First-principles data

hexagonal Ca<sub>2</sub>ZnTe<sub>3</sub> [P6<sub>3</sub>22, hexagonal] by DFT-HSE06 → volume 30.0 A^3/atom
monoclinic F [C2/m, monoclinic], 1.5 GPa by r2SCAN+D3(BJ) (remark: doubtful) → volume 12.5 A^3/atom
monoclinic Cs<sub>2</sub>AcLaS<sub>3</sub>O [Pm, monoclinic] by BLYP → volume 34.0 A^3/atom
V2Ru3In [P4/mmm] by DFT-HSE06 → volume 14.4 A^3/atom
tetragonal AgCuTlInSe<sub>4</sub> [I-4, tetragonal] by DFT (LDA) → volume 25.6 A^3/atom
hexagonal BaSe [P6<sub>3</sub>/mmc, hexagonal] by MS-PBEl → volume 37.0 A^3/atom [lab value: BaSe (Fm-3m): volume = 35.94 Å³/atom (diffraction)]
AlB2-type YSi<sub>2</sub> by PET-OMat-S (machine-learned potential) → volume 19.1 A^3/atom [lab value: volume = 17.71 Å³/atom (diffraction)]
rhombohedral CaLuTeSe [R3m, rhombohedral] by DFT-PBEsol → volume 25.5 A^3/atom